Compound, Space group, System, Method, Result, expt.
Ni6Zn2B, P-3m1, -, r²SCAN, density 8.56 g/cm³; energy above competing phases 71 meV/atom; cohesive energy 4.28 eV/atom; states at Fermi level 0.44 per eV per atom, -
monoclinic PdTa2S6, "C2/m, No. 12", -, rev-vdW-DF2, volume 19.4 Å³ per atom, volume = 19.25 Å³/atom (diffraction)
Cs2TlBiF6, Fm-3m, -, HSE06, magnetic moment 0.00 μB per atom, -
LaRu4B4, P42/n, -, PBE, volume 12.8 Å³ per atom, volume = 12.68 Å³/atom (diffraction)
orthorhombic YPtZn2, "Cmcm, No. 63", -, r²SCAN, volume 18.2 Å³ per atom, -
monoclinic LiNiCoO3, "C2/m, No. 12", -, r2SCAN+U, density 5.63 g/cm³; energy above competing phases 26 meV/atom, -
CaLaAgS3, C2/m, -, r2SCAN+rVV10, volume 23.5 Å³ per atom, -
tetragonal SrMoF6, "I4/m, No. 87", -, r²SCAN, density 2.97 g/cm³; cohesive energy 4.87 eV/atom, -
Hg2GeSe4, I-42m, -, PBE, volume 32.4 Å³ per atom, Hg2GeSe4 (I-4): volume = 25.93 Å³/atom (diffraction)
monoclinic AgV2S4, "C2/m, No. 12", -, r²SCAN, density 4.00 g/cm³; energy above competing phases 7 meV/atom; cohesive energy 4.35 eV/atom; states at Fermi level 0.32 per eV per atom, -
Ag2CdSe2, P-3m1, -, "PBEsol, harmonic", "lowest optical phonon at Γ (negative if imaginary) by PBEsol 69 cm⁻¹; highest phonon at Γ without the LO shift by PBEsol 164 cm⁻¹; lowest phonon among the waves that double the cell (negative if imaginary) by PBEsol 12 cm⁻¹; most imaginary phonon (negative, or 0 if there is none) by PBEsol 0 cm⁻¹; top of the phonon spectrum by PBEsol 167 cm⁻¹; mean phonon frequency by PBEsol 93 cm⁻¹", -
trigonal MnScZrF9, "P3m1, No. 156", -, r²SCAN, volume 17.1 Å³ per atom, -
rhombohedral BaIr2Zn, "R-3m, No. 166", -, r²SCAN, volume 19.3 Å³ per atom, -
orthorhombic LaCu5As3, "Cmcm, No. 63", -, r²SCAN, formation energy -0.42 eV per atom, -
tetragonal KBeP, "P4/nmm, No. 129", -, r2SCAN+rVV10, bulk modulus 33 GPa, -
tetragonal CsCoO2, "I-42d, No. 122", element: Co, PBEsol+U+V, mean U by linear response 7.37 eV; mean V to the ligands by linear response 1.82 eV; d share of the valence-band top by PBEsol+U+V 18 %, -
tetragonal CsTaN2, "I-42d, No. 122", -, r2SCAN+rVV10, volume 20.9 Å³ per atom, -
orthorhombic K3Ni2O4, "Cmcm, No. 63", -, r²SCAN, formation energy -1.40 eV per atom, -
monoclinic Fe2O2(OH)Cl·H2O, "P21, No. 4", -, PBE, formation energy -1.07 eV per atom, -
Na2CoO3, C2/m, "double counting: following, kelvin: 600", PBEsol+DMFT at 600 K, "magnetic ions' share of the states at the poorer edge of the gap by DMFT, taken as 0 if there is no gap or a wide band sets it 0.0 %", -
rhombohedral Ca2Au6Zn11, "R-3m, No. 166", -, r²SCAN, density 10.23 g/cm³; energy above competing phases 8 meV/atom; cohesive energy 2.51 eV/atom; states at Fermi level 0.34 per eV per atom, -
orthorhombic Th2PtSi3, "C2221, No. 20", -, r²SCAN, density 9.86 g/cm³; energy above competing phases -38 meV/atom; cohesive energy 6.31 eV/atom; states at Fermi level 0.35 per eV per atom, -
orthorhombic Li7Mn5As6, "C222, No. 21", -, PBE, largest atomic moment 3.73 μB; magnetisation 0.00 T; size of the spin polarisation at Fermi level 0.0 %, -
tetragonal Ce10Co2Si5, "I422, No. 97", -, r²SCAN, magnetic moment 0.00 μB per atom, -
cubic CoSbS, "P213, No. 198", non-spin-polarized, r²SCAN, volume 16.5 Å³ per atom, CoSbS (Pmn21): volume = 17.15 Å³/atom (diffraction)
trigonal BiCuP2Se6, "P-31c, No. 163", -, r2SCAN+D4, magnetic moment 0.00 μB per atom, -
triclinic Li5V2Mo3O10, "P1, No. 1", -, r2SCAN+U+rVV10, largest atomic moment 1.67 μB; magnetisation 0.00 T; lead of parallel spins over the best other order -197 meV per magnetic atom, -
tetragonal LiCr2F6, "P42/mmc, No. 131", -, r2SCAN+U, computed least direct gap 2.89 eV, -
Hf5RhGe3, P63/mcm, -, r²SCAN, formation energy -0.66 eV per atom, -
Ba2SiSe4, Pnma, -, HSEsol, volume 29.1 Å³ per atom, -
trigonal NaRh2O4H, "P-3m1, No. 164", -, PBEsol, density 6.18 g/cm³, -
orthorhombic V3FeB2, "Pmm2, No. 25", -, r²SCAN, magnetic moment 0.17 μB per atom, -